Computed values

crystal & symmetry & case & functional & remark & result & experiment \\
\hline
Co3 Ge4 Ir1 & C2/m & - & DFT-HSE06 & - & ΔEf 0.0 eV/atom & - \\
Ba2 Lu4 O9 Sr1 & R32 & at a pressure of 15 GPa & DFT-r2SCAN & - & cell length a 5.785 Å; lattice constant c 23.94 Å; D_calc 8.662 g/cc; avg. NN distance rNN 2.188 Å; min. Ba–1NN distance 2.630 Å; distance from barium to the furthest atom in its first coordination sphere 2.735 Å & - \\
Cl2 Hg1 Pb2 S2 & C2/m & - & DFT-PBEsol & - & cell volume per atom 29 A^3/atom & - \\
Ba4 Co4 Ge3 Si1 & I4mm & +0.5% biaxial strain parallel to (001) & N12 & - & D(E) averaged from about 0.4 eV below to about 0.4 eV above EF 0.814 states/eV per atom; energy relative to the unstrained structure 0.395 meV atom⁻¹; average in-plane stress (tensile positive) 0.461 GPa & - \\
Al1 Co5 Ga4 & P4/mmm & - & PET-OMat-S (machine-learned potential) & - & compression modulus 172 GPa & - \\
Ag1 F6 Ru1 & R-3 & -1.2% uniaxial deformation along [0001] & DFT-PBEsol & doubtful & mh* (harmonic average over directions) 3.413 m₀ & - \\
arsenic monosulfide (AsS) & F-43m & - & r²SCAN+D3(BJ) & - & D(E) averaged from about 0.2 eV below to about 0.2 eV above EF 0.601 states/eV per atom; average band velocity magnitude at EF 7.307 10⁵ m/s; relative energy vs. the C2/c polymorph 774.4 meV atom⁻¹ & - \\
Co3Pt4Cu5 & P3m1 & -1.5% uniaxial strain along [11-20] & DFT-HSE06 & - & computed energy band gap 0.0 eV & - \\
C2 N3 Si3 W2 & R3m & at a pressure of 16 GPa & rSCAN & - & D(E) averaged from about 0.2 eV below to about 0.2 eV above EF 0.178 states/eV per atom & - \\
Cr1 O2 V1 & R-3m & up-up-down spin configuration & DFT-PBEsol & - & avg. NN distance rNN 1.918 Å & - \\
tetragonal calcium titanium oxide perovskite & - & +0.75% uniaxial deformation along [110] & MACE-MPA-0 (machine-learned potential) & - & frequency of the lowest Γ-point optical mode (negative values denote imaginary frequencies) -126.7 1/cm & - \\
Ca1 Cl1 Cs2 I3 & Immm & - & DFT-r2SCAN & doubtful & mh* (harmonic average over directions) 1.596 m₀ & - \\
Cu2 Ga5 Ti1 & I4/mmm & +1% biaxial strain parallel to (001) & optB88-vdW & - & computed energy band gap 0.0 eV & - \\
Mo4SiGe & Pmc21 & - & DFT-r2SCAN & - & elastic Debye temperature θD 349.5 K & - \\
Al1 O4 W1 & Immm & - & DFT-r2SCAN & - & D_calc 7.487 g/cc; avg. NN distance rNN 1.903 Å; cell length a 6.374 Å; cell parameter along the b axis 6.573 Å; lattice constant c 11.64 Å & Al1 O4 W1 (C2/m): density 7.69 g/cm³ (single crystal) \\
Ge2 O6 Sn1 Zn1 & R3 & R3 chemical order, 42% hetero-pairs & SevenNet-l3i5 (machine-learned potential) & - & cell volume per atom 15 A^3/atom & - \\
Al2 As3 B5 N4 & Imm2 & at the lattice parameters of Al2B5N4P3 & DFT-PBEsol & - & D(E) averaged from about 0.4 eV below to about 0.4 eV above EF 0.202 states/eV per atom & - \\
C5H8NO3PS & P2_1/c & at a pressure of 4.5 GPa & r²SCAN+D3(BJ) & doubtful: two programs disagree under rVV10 & mh* (harmonic average over directions) 3.299 m₀ & - \\
Cd4 S1 Se2 Te1 & P-4m2 & -1% uniaxial deformation along [001] & mBEEF & - & computed energy band gap 1.1 eV & - \\
S3 Se1 V1 Zr1 & Pm & -0.75% uniaxial deformation along [010] & HISS & doubtful: the run may have ended in a false, metastable or unconverged electronic or spin state & net magnetic moment μ 0.2 μ_B/atom & - \\
CuS2C2O6F6 & P-1 & - & r²SCAN+D3(BJ) & - & largest on-site spin moment 0.743 Bohr magnetons & - \\
Cd3 S3 Te1 Zn1 & P3m1 & at a pressure of 4 GPa & r²SCAN0 & - & computed energy band gap 1.6 eV & - \\
Mo1 S3 Sr1 & Pm-3m & - & PET-MAD-S 1.6 (machine-learned potential) & - & G_VRH 26.08 GPa; Hill-averaged Young's modulus 71.15 GPa; elastic modulus C11 125.4 GPa; elastic modulus C12 67.99 GPa; elastic modulus C44 24.47 GPa; VRH Poisson's ratio 0.364 & - \\
Y3InAlN5 & R3m & - & PET-OMat-S (machine-learned potential) & - & G_VRH 72.21 GPa; Hill-averaged Young's modulus 188.6 GPa; elastic modulus C11 281.6 GPa; elastic modulus C12 126.7 GPa; elastic modulus C13 83.86 GPa; elastic modulus C33 308.2 GPa & - \\
As1 Cu1 Eu1 & I4_1md & - & DFT-PBEsol & - & net magnetic moment μ 2.3 μ_B/atom & As1 Cu1 Eu1 (hexagonal BeZrSi-type, P63/mmc): saturation moment per atom 2.347 μB (single crystal, in a saturating field, 2 K, magnetometry) \\
A15 V3Sb & Pm-3n & - & WC & doubtful: the average over energy may be far from the value at the Fermi level itself, and can even change the other way & D(E) averaged from about 0.2 eV below to about 0.2 eV above EF 0.632 states/eV per atom & - \\
manganese ditelluride (MnTe2) & P-3m1 & - & SCAN+rVV10 & - & net magnetic moment μ 1.0 μ_B/atom & - \\
Pt3 Sb4 Sr2 Zr1 & P-4m2 & +2.4% biaxial strain parallel to (001) & DFT-PBEsol & - & D(E) averaged from about 0.2 eV below to about 0.2 eV above EF 0.441 states/eV per atom; average in-plane stress (tensile positive) 2.207 GPa & - \\
Co3 Pd1 & Pmmn & - & DFT-r2SCAN & - & compression modulus 206 GPa & - \\
C3 Ge3 Si4 & R3m & - & DFT-r2SCAN & - & cell volume per atom 15 A^3/atom & - \\
Hf2 S2 Se1 Te1 & Pmc2_1 & - & HSE06+D3(BJ) & - & computed smallest direct gap 0.579 eV & - \\
Cd1 Mg1 S2 & Cm & - & DFT-HSE06 & - & D_calc 3.465 g/cc; avg. NN distance rNN 2.475 Å; cell length a 13.26 Å; cell parameter along the b axis 8.190 Å; lattice constant c 9.706 Å; lattice angle β of the conventional cell 133.0 degrees & - \\